Computed values

We ran LDA on triclinic SiGeO₄ (P1, triclinic) (remark: doubtful: it includes the strain energy of another functional's geometry) and found that its formation energy per atom is -2.48 eV per atom.

We ran SevenNet-0 (machine-learned potential) on hexagonal BaRh₂Cu₃ (P6/mmm, hexagonal) and found that its lowest zone-center optical phonon frequency (negative if imaginary) is 75.10 cm-1.

When trigonal CsKHfF₆ (P312, trigonal) is calculated with r2SCAN+D3(BJ) (remark: without LO-TO splitting), the maximum zone-center phonon frequency (no LO-TO splitting) is 583 cm-1.

We ran MACE-MPA-0 (machine-learned potential) on orthorhombic magnesium silicon arsenide (Pna2₁, orthorhombic) and found that its lowest zone-center optical phonon frequency (negative if imaginary) is 60.56 cm-1.

When orthorhombic TaRuNiCu (Pmmm, orthorhombic) is calculated with HSE06, the V/N is 13.2 Å^3/atom.

We ran r²SCAN on trigonal CsK₂F₃ (P3̄m1, trigonal) and found that its V/N is 21.4 Å^3/atom.

When trigonal Pd₉CdIn₂ (P3̄m1, trigonal) is calculated with LDA, the density of states N(E) averaged over approximately E_F ± 0.4 eV is 0.820 states/eV per atom and the Pd₃In–Pd₃Cd mixing energy (Pm3̄m endmembers as reference) is 2.088 meV/atom.

When In2GaAl2Sb5 (I-4m2) is calculated with TPSSh, the calculated smallest direct gap is 0.914 eV.

We ran PBEsol on Cu3Au-type Pd₃Sn (+1% biaxial strain in the (110) plane) and found that its lowest zone-center optical phonon frequency (negative if imaginary) is 108.7 cm-1.

We ran HSE06 on tetragonal Cs₂SrMgBi₂ (P4̄m2, tetragonal) (remark: without LO-TO splitting) and found that its maximum zone-center phonon frequency (no LO-TO splitting) is 178 cm-1.

We ran r²SCAN on V2CGe (R3m) and found that its phonon contribution to the basal-plane electrical resistivity at room temperature is 23.05 μΩ-cm, its c-axis electron-phonon resistivity at room temperature is 41.73 μΩ-cm, its electron-phonon coupling parameter is 0.414 and its electronic MFP λ_e (T = 300 K) is 5.625 nm. Experiment gives V2CGe (P63/mmc) a resistivity of 36 μΩ cm (300 K) and a resistivity of 21 μΩ cm (295 K).

We ran HSE06 on tetragonal AGS (+1.5% biaxial strain in the (110) plane) (remark: without LO-TO splitting) and found that its maximum zone-center phonon frequency (no LO-TO splitting) is 355 cm-1. When unstrained AgGaS2 (I-42d) is measured, the highest zone-centre phonon is 368 cm⁻¹ (a transverse E mode).

When RbReCl6 (R-3) is calculated with PET-OMat-S (machine-learned potential), the bulk elastic modulus is 7 GPa.

When tetragonal CuPS₃ (P4₂/mnm, tetragonal) is calculated with PBEsol (remark: doubtful), the average electronic part of the relative permittivity is 7.560 and the mean long-wavelength refractive index is 2.749.

We ran PBEsol on rhombohedral Ca₂AgO₆I (R3, rhombohedral) (+4.5% uniaxial strain along [1-100]) and found that its ΔE vs. the undeformed cell is 8.487 meV/atom and its uniaxial stress (tension positive) is 4.349 GPa.

When orthorhombic MgScNO (Pmma, orthorhombic) is calculated with HSE06, the formation energy per atom is -2.33 eV per atom.

When trigonal Ca₂BaTe₃ (P3̄m1, trigonal) is calculated with PBEsol (remark: without LO-TO splitting), the maximum zone-center phonon frequency (no LO-TO splitting) is 209 cm-1.

We ran HSE06 on orthorhombic MgCuO₂ (Cmme, orthorhombic) (-3% uniaxial strain along [010]) and found that its calculated band gap E_g is 0.00 eV.

We ran r²SCAN on rhombohedral Mg₂AuAl₃ (R3̄m, rhombohedral) and found that its V/N is 17.9 Å^3/atom.

When MgHgZn2S4 (I-42m) is calculated with PBEsol (remark: without LO-TO splitting), the maximum zone-center phonon frequency (no LO-TO splitting) is 372 cm-1.

When cubic titania (Pa3̄, cubic) (on the lattice of GeO2) is calculated with r2SCAN+D3(BJ)-ATM, the average electronic part of the relative permittivity is 8.284, the mean long-wavelength refractive index is 2.878 and the optical birefringence (extraordinary minus ordinary) is 0.000. In the lab, unstrained TiO2 (anatase, I41/amd) shows a refractive index of 2.52. In the lab, unstrained TiO2 (rutile, P42/mnm) shows an electronic permittivity of 7.37 (weighted mean over directions) and a size of the birefringence of 0.287 (visible).

We ran r²SCAN on Sc2CuIn (P4/mmm) (at 1 GPa) and found that its lattice constant a is 3.318 Å, its lattice parameter c is 7.063 Å, its mass per unit volume is 5.728 g/cm³, its average distance from each atom to its closest neighbor is 2.874 Å and its ⟨d⟩ from the Cu site to its 8 NNs is 2.805 Å.

We ran SevenNet-0 (machine-learned potential) on rhombohedral YScAl₂N₄ (R3m, rhombohedral) and found that its elastic stiffness constant C44 is 95.75 GPa, its ν_VRH is 0.383, its longitudinal sound velocity v_l (polycrystalline) is 8.215 km/s, its isotropic aggregate V_S is 3.580 km/s and its Debye characteristic temperature from elastic data is 543.2 K.

We ran r²SCAN on hexagonal dinickel germanide (P6₃/mmc, hexagonal) (+1% biaxial strain in the (11-20) plane) and found that its calculated band gap E_g is 0.00 eV.

We ran PBEsol on tetragonal NaK₂Cl₃ (I4/mmm, tetragonal) and found that its calculated band gap E_g is 4.89 eV.

We ran r²SCAN on rhombohedral BiAlO3 (R3c) and found that its static dielectric constant ε_0 is 47.3. When it is measured, the static permittivity is 94.2 (rhombohedral, ceramic, 298 K).

We ran LDA on trigonal Sc₂MnIr₂Sn (P3̄m1, trigonal) and found that its magnetization M is 0.57 μB per atom.

When hcp Fe (P63/mmc) (+0.75% biaxial strain in the (11-20) plane) is calculated with EAM (force field), the V/N is 12.3 Å^3/atom. Experimentally, unstrained Fe (Im-3m) has a volume of 11.70 Å³/atom (8 K, diffraction).

We ran SCAN on cubic NbPtGa (F4̄3m, cubic) (+2% uniaxial strain along [001]) and found that its calculated smallest direct gap is 0.721 eV.

When FeGa2Al6 (P-62m) is calculated with PBEsol, the bulk elastic modulus is 91 GPa.

We ran PBEsol+D3(BJ) on BiSb3Se2Te4 (Pm) and found that its V/N is 28.7 Å^3/atom.

We ran GAM on monoclinic sodium nickelate (P2₁/c, monoclinic) (+1.5% shear strain between [100] and [010]) and found that its density of states N(E) averaged over approximately E_F ± 0.2 eV is 0.220 states/eV per atom, its spin polarization near the Fermi level is 99.27 % and its maximum local spin moment is 0.702 Bohr magnetons. Experimentally, unstrained NaNiO2 (monoclinic Jahn-Teller distorted layered structure, C2/m) has an ordered moment of 1 μB (powder, for Ni, neutron diffraction).